| Formula | Symmetry | Case | observed | Method | Remark | Result |
|---|---|---|---|---|---|---|
| chromium molybdenum silicide (Cr2MoSi) | Ama2, No. 40 | - | - | HSE12s+SOC | - | mean density of states in a window of roughly ±0.4 eV centred on E_F 0.444 states/eV per atom; mixing energy relative to Mo3Si and Cr3Si in the Pm-3n structure 59.57 meV per atom |
| niobium sulfide (Nb3S2) | I4/mmm, No. 139 | - | - | rVV10 | - | average volume per atom 18.2 A^3/atom |
| intermetallic Ba2PtAu | Amm2, No. 38 | 6 GPa | - | DFT (PBEsol) | - | average volume per atom 26.8 A^3/atom |
| As3B2Ga | P3m1, No. 156 | - | - | DFT (PBEsol) | without LO-TO splitting | maximum zone-center phonon frequency (no LO-TO splitting) 658 cm^-1 |
| intermetallic Ta8MnMo | P-1, No. 2 | 2.5 GPa | - | r2SCAN meta-GGA | without LO-TO splitting | maximum zone-center phonon frequency (no LO-TO splitting) 251 cm^-1 |
| intermetallic NbRh | P2/m, No. 10 | 12 GPa | NbRh (P4/mmm) at ambient pressure: volume = 15.38 Å³/atom (diffraction) | r²SCAN+D3(BJ) | - | average volume per atom 14.8 A^3/atom |
| intermetallic MnRh | Pm-3m, No. 221 | +2.4% biaxial strain parallel to (110), zero out-of-plane strain | - | CHGNet 0.3.0 (machine-learned potential) | without LO-TO splitting | maximum zone-center phonon frequency (no LO-TO splitting) 110 cm^-1 |
| MgSTe4Zn4 | I-4, No. 82 | - | - | DFT-LDA | - | m_e* 0.11 mₑ |
| C38-type AlGeMn | - | 20 GPa | AlGeMn (Cu2Sb type, P4/nmm) at ambient pressure: saturation moment per atom = 0.567 μB (spontaneous moment) | HSEsol | - | magnetization M 0.79 Bohr magnetons per atom |
| sodium calcium lanthanum bromide (NaCaLaBr6) | P3, No. 143 | - | - | r2SCAN meta-GGA | doubtful | m_h* (harmonic average over directions) 2.581 mₑ |
| P2SeTa2Te | C2, No. 5 | - | - | SG4 | - | mean density of states in a window of roughly ±0.4 eV centred on E_F 0.452 states/eV per atom; mixing energy relative to TaPSe and TaPTe in the Immm structure 28.39 meV per atom |
| Mg5PdAl | P4/mmm | on the lattice of Mg5PdIn | - | r2SCAN meta-GGA | - | mean distance to the closest neighbouring atom 2.823 Å; average of the 12 shortest interatomic distances from the Al site 3.117 Å |
| Al4AsSb3 | Amm2, No. 38 | - | - | PET-OMat-S (machine-learned potential) | - | Voigt–Reuss–Hill shear modulus 29.41 GPa; Young's modulus E in the Hill approximation 74.29 GPa; VRH Poisson's ratio 0.263; estimated Vickers hardness (empirical correlation) 4.441 GPa; v_L (polycrystal) 4.786 km/s; polycrystalline transverse sound velocity 2.713 km/s |
| strontium calcium telluride (SrCa2Te3) | Immm, No. 71 | - | - | r2SCAN meta-GGA | - | a-axis lattice constant 4.583 Å; unit-cell parameter b 6.508 Å; lattice constant c 13.77 Å; volumetric mass density 4.452 g/cm3; mean distance to the closest neighbouring atom 3.203 Å; mean bond length at the Te site for 6-fold coordination 3.247 Å |
| tin sulfide (SnS2) | I-42d, No. 122 | - | SnS2 (P-3m1): thermal conductivity = 3.45 W/(m K) (nanostructure, 16 nm, in the basal plane, 295 K, microfabricated thermoelectric measurement platform) | PET-OMAD-S (machine-learned potential) | - | mean phonon thermal conductivity κ_ph at a temperature of 300 K 1.570 W/m-K; κ_ph(300 K) perpendicular to the c axis 1.238 W/m-K; c-axis lattice thermal conductivity at 300 K 2.233 W/m-K; mean κ_lat of the monoisotopic crystal at T = 300 K 1.590 W/m-K |
| InAl3N4 | P3m1 | at 16 GPa | - | DFT (PBEsol) | - | lowest zone-centre optic mode frequency (negative when imaginary) 85.89 cm^-1; mean phonon thermal conductivity κ_ph at a temperature of 300 K 103.2 W/m-K; κ_ph(300 K) perpendicular to the c axis 138.2 W/m-K; c-axis lattice thermal conductivity at 300 K 33.22 W/m-K; mean κ_lat of the monoisotopic crystal at T = 300 K 103.7 W/m-K |
| Ca8SSeTe6 | Pmm2, No. 25 | - | - | DFT (PBEsol) | - | m_e* 0.52 mₑ |
| B2Nb4SnTe | P-6m2, No. 187 | uniaxial strain ∥ [11-20]: +1.2% | - | HSE06 hybrid DFT | - | calculated band gap 0.00 eV |
| Al3InP3Sb | Pmm2, No. 25 | under biaxial strain of -3% in the (001) plane | - | DFT (PBEsol) | without LO-TO splitting | maximum zone-center phonon frequency (no LO-TO splitting) 444 cm^-1 |
| CdHgTe2 | P-4m2 | 4 + 4 superlattice | - | DFT (PBEsol) | - | average volume per atom 34.4 A^3/atom |
| francium calcium chloride (Fr2CaCl4) | I4/mmm, No. 139 | - | - | PET-MAD-S 1.6 (machine-learned potential) | without LO-TO splitting | maximum zone-center phonon frequency (no LO-TO splitting) 262 cm^-1 |
| delafossite AgAlO2 | R-3m | - | - | r2SCAN meta-GGA | - | B_0 175 GPa |
| CsSnGaF6 | P1 | -3.6% uniaxial strain along [001] | - | SG4 | - | strain-induced change in total energy 1.785 meV per atom; uniaxial tensile stress (negative in compression) -0.489 GPa |
| ScRhCu2 | P4/mmm | - | - | DFT (PBEsol) | without LO-TO splitting | maximum zone-center phonon frequency (no LO-TO splitting) 262 cm^-1 |
| gallium lead bromide (Ga2PbBr6) | R3, No. 146 | - | - | rVV10 | - | formation energy from the elements -1.06 eV per atom |
| O2S3Sb2Sr2 | C2/m, No. 12 | - | - | DFT (PBEsol) | doubtful | direction-averaged optical dielectric constant 9.162; zero-frequency electronic refractive index (directional average) 3.027 |
| TaGe | Pnma | - | - | r2SCAN meta-GGA | - | formation energy from the elements -0.07 eV per atom |
| Se2TeY2 | Immm, No. 71 | - | - | DFT-LDA | - | m_e* 0.33 mₑ |
| SiGeBi2Se6 | P31m | - | - | HSE06+D3(BJ) | - | average volume per atom 26.1 A^3/atom |
| NdScSi | I4/mmm | - | - | HSE06 hybrid DFT | - | mean density of states in a window of roughly ±0.2 eV centred on E_F 0.821 states/eV per atom; DOS spin polarization near E_F 84.92 %; maximum local spin moment 3.488 μ_B |
| tin selenide (Sn5Se7) | C2/m, No. 12 | - | - | r2SCAN meta-GGA | - | Debye temperature from elastic constants 177.7 K |
| HfS8Si2Ti | I-4m2, No. 119 | - | - | DFT (PBEsol) | doubtful | ε(0) 18.6 |